Calculated properties

Mo$_{2}$SrBaO$_{8}$ (space group #6), -0.8% isotropic strain within the (100) plane / PET-OMAD-S (machine-learned potential) / V/N 16.1 Å3/atom
HfLiCsBr$_{4}$Cl$_{2}$ (space group #5) / DFT-PBEsol / V/N 34.6 Å3/atom
AlB2-type magnesium diboride / DFT-HSE06 / V/N 9.5 Å3/atom; vs measured: volume = 9.68 Å³/atom (diffraction)
PtCs$_{2}$Cl$_{2}$Br$_{2}$ (space group #25), -2% isotropic strain within the (001) plane / PET-OMAD-S (machine-learned potential) / V/N 37.1 Å3/atom
ordered Hf$_{0.25}$Zr$_{0.75}$C (space group #65) / r²SCAN+D3(BJ) / V/N 12.8 Å3/atom
indium(II) selenide (space group #12) / HSE06+D3(BJ) / V/N 27.7 Å3/atom
In2Ga2AsSb3 (space group Pmm2), +1% biaxial strain in the (100) plane / SG4 / V/N 30.2 Å3/atom
SnZrS$_{3}$Te (space group #156) / r²SCAN+rVV10 / V/N 25.1 Å3/atom
AgSiSb (space group #160) / DFT-r2SCAN / V/N 28.5 Å3/atom
Mg$_{3}$Sr$_{2}$O$_{5}$ (space group #71) / DFT-r2SCAN / V/N 12.9 Å3/atom
CaMgScIn (space group F-43m) / DFT (LDA) / V/N 23.4 Å3/atom
AgTi$_{5}$ (space group #65) / EAM (force field) / V/N 18.0 Å3/atom
ordered In$_{0.25}$Al$_{0.75}$Sb (space group #38) / DFT (LDA) / V/N 29.6 Å3/atom
WTi$_{6}$O$_{12}$ (space group #148) / r²SCAN+D3(BJ) / V/N 10.2 Å3/atom
Ir$_{3}$Ti$_{2}$Ca (space group #123) / DFT-PBEsol / V/N 16.2 Å3/atom
Sn3S4Se2 (space group C2/m), -1.5% uniaxial strain along [010] / rVV10 / V/N 24.8 Å3/atom
OsBeSi (space group #107) / DFT-PBEsol / V/N 11.3 Å3/atom
Ba$_{3}$O$_{2}$S (space group #164) / MACE-MPA-0 (machine-learned potential) / V/N 25.3 Å3/atom
Nb5Mn (space group P4/mmm) / MS0 / V/N 16.6 Å3/atom
AlTiC$_{2}$ (space group #123) / DFT (LDA) / V/N 9.6 Å3/atom
In2AlGaS4 (space group Cm), +0.5% isotropic strain within the (010) plane / DFT-r2SCAN / V/N 24.2 Å3/atom
LuFrSe$_{2}$ (space group #166), +1.6% isotropic strain within the (10$\bar{1}$0) plane / DFT-r2SCAN / V/N 32.8 Å3/atom
AlGaAg$_{2}$O$_{4}$ (space group #51) / DFT-r2SCAN / V/N 11.5 Å3/atom
Ir3In (space group Pm-3m) / SG4 / V/N 15.2 Å3/atom
AgRuO$_{3}$ (space group #47) / r²SCAN+rVV10 / V/N 11.8 Å3/atom
NaGdSe2 (space group R-3m), -1.6% biaxial strain in the (0001) plane / PBEsol0 / V/N 25.0 Å3/atom
cristobalite-like boron orthophosphate, P = 4 GPa / vdW-DF3-opt1 / V/N 9.8 Å3/atom; vs measured: BPO4 (I-4) at ambient pressure: volume = 10.38 Å³/atom (diffraction)
VNi$_{2}$AgS$_{4}$ (space group #111), under uniaxial strain of -1.2% in the [110] direction / DFT-HSE06 / V/N 22.0 Å3/atom
Ca$_{4}$AsSe$_{2}$Cl (space group #139) / r²SCAN+D3(BJ) / V/N 25.6 Å3/atom
CuAlCl4 (space group I-4) / PET-OMat-S (machine-learned potential) / V/N 27.3 Å3/atom; vs measured: CuAlCl4 (Pna21): volume = 25.06 Å³/atom (293 K, diffraction)
ZnHfSb (space group P4/nmm) / PET-OMat-S (machine-learned potential) / V/N 21.5 Å3/atom
HfMoSe3Te (space group P3m1) / vdW-DF-cx / V/N 23.2 Å3/atom